Calculated properties

Formula & Symmetry & Case & Functional & Volume [Å³ per atom] & measured \\
\hline
wurtzite ZnS & P63mc & -1.2% biaxial strain in the (11-20) plane & PBE+D3 & 20 & unstrained ZnS (P63mc): volume = 19.81 Å³/atom (diffraction) \\